Experiment gives unstrained BaZr0.5Sn0.5O3 (alloy, Pm-3m) a band gap of 4.2 eV (UV-vis diffuse reflectance at room temperature). We ran HSE06@PBE on cubic Ba2ZrSnO6 (Fm-3m, #225) (-1% biaxial strain parallel to (001)) and found that its calculated min. direct gap is 5.754 eV.